crystal & space group & system & method & remark & result & experimental value \\
\hline
CsNiCuP$_{2}$ & I-4m2 & - & r²SCAN & - & ΔH$_{f}$ -0.38 eV/atom & - \\
Zr4PbB2N2 & P-6m2 & - & GGA-PBEsol & - & bulk modulus 185 GPa & - \\
α-VTeO$_{4}$ & - & - & r²SCAN+U+rVV10 & the magnetic order is undecided & magnetic moment per atom 0.17 Bohr magnetons per atom & - \\
rhombohedral LaNiO$_{3}$ & - & - & r²SCAN & - & elongation of the Wulff shape 1; flatness of the minimum-surface-energy crystal shape 1; fraction of the Wulff shape covered by the predominant {hkl} family 45 %; area-weighted mean surface energy from the Wulff construction 1.32 J/m^2; 5 nm particle formation energy -2.369 eV/atom; Wulff shape sphericity Ψ 0.93 & - \\
ZrAl$_{2}$Sn & I4/mmm & - & r²SCAN & - & mass per unit volume 5.72 g/cm^3; E$_{coh}$ per atom 4.38 eV/atom; DOS at the Fermi level 0.319 per eV per atom & - \\
beta-TlB$_{3}$O$_{5}$ & - & - & r²SCAN & - & mass per unit volume 4.76 g/cm^3; energy relative to competing phases -6 meV atom⁻¹; E$_{coh}$ per atom 6.21 eV/atom & - \\
MgCdGe2As4 & I-4 & - & r²SCAN+rVV10 & - & mass per unit volume 4.90 g/cm^3; energy relative to competing phases 6 meV atom⁻¹; E$_{coh}$ per atom 3.18 eV/atom & - \\
TiTaB3 & Cmcm & (151) surface & r²SCAN & - & surface energy per unit area 3.36 J/m^2 & - \\
LuMgCu$_{4}$ & F-43m & - & r²SCAN & - & bulk modulus 109 GPa & - \\
Si3O4 & C2 & - & r²SCAN & - & ΔH$_{f}$ -2.37 eV/atom & - \\
SrSc$_{2}$O$_{4}$ & Fd-3m & - & GGA-PBEsol & - & bulk modulus 137 GPa & - \\
LiTa$_{2}$B$_{6}$(20-21) & P6/mmm & - & r²SCAN & - & E$_{vac}$ − E$_{F}$ 4.38 eV & - \\
CdGa$_{2}$SiAs$_{4}$(0 0 1) & I-42m & - & r²SCAN+rVV10 & - & surface energy per unit area 0.95 J/m^2 & - \\
GeSi$_{9}$ & I-4 & - & r²SCAN & - & average volume per atom 20.3 A^3/atom & - \\
CsNi6Ir3In8Sb2 & R-3m & - & r²SCAN+rVV10 & - & ΔH$_{f}$ -0.18 eV/atom & - \\
VNiPt$_{2}$ & P4/mmm & - & r²SCAN & - & ΔH$_{f}$ -0.45 eV/atom & - \\
Mg$_{3}$Zn$_{15}$Ge$_{2}$F$_{40}$ & P-1 & - & derived from HSE06, and from the study of self-trapping (r²SCAN, with the carrier's self-interaction removed), with any spin-orbit correction & - & calculated bandgap with any SOC correction, minus the depth of the hole polaron level 1.19 eV & - \\
NaDyO2 & I41/amd & - & r²SCAN+rVV10 & - & ΔH$_{f}$ -3.13 eV/atom & - \\
ZnO & Pm-3n & - & GGA-PBEsol & - & average volume per atom 14.5 A^3/atom & ZnO (P63mc): volume 11.90 Å³/atom (293 K, diffraction) \\
PdSb$_{2}$ & Pa-3 & - & r²SCAN & - & ΔH$_{f}$ -0.34 eV/atom & - \\
BaCa$_{7}$Mn$_{15}$BeP$_{16}$ & Cm & - & r²SCAN & - & magnetic moment per atom 0.00 Bohr magnetons per atom & - \\
LiAlTa$_{2}$Nb$_{2}$O$_{12}$ & Cmm2 & - & HSE & - & calculated minimum direct band gap 3.89 eV & - \\
BeReON$_{2}$H & Pm & - & r²SCAN+rVV10 & - & bulk modulus 187 GPa & - \\
La$_{2}$Y$_{2}$NiBi$_{3}$S(01-18) & R3m & - & r²SCAN & - & adsorption energy of intact H$_{2}$ (r²SCAN) -0.67 eV & - \\